DFT results

When Rh₂LaSi₂ [#139] is calculated with HSE06, the ΔEf is -1.27 eV atom⁻¹. We ran AM05 on In₃Ni₂Co [#164] and found that its ΔEf is -0.06 eV atom⁻¹. We ran r²SCAN on BaHgPb [P63/mmc] and found that its DOS within ~0.2 eV of EF is 0.104 states/eV per atom. Experimentally, unstrained RhV (P4/mmm) has a = 2.749, c = 3.595 Å (diffraction). We ran r²SCAN on RhV [#123] (uniaxial [100] strain of -1%) and found that its unit cell dimension c is 3.644 angstrom, its ρ is 9.577 g/cm³, its mean nearest-neighbour (NN) spacing is 2.642 angstrom, its shortest V nearest-neighbour distance is 2.642 angstrom, its d_max from V to its first coordination shell is 2.719 angstrom and its mean transverse strain ε_trans is 0.279 %.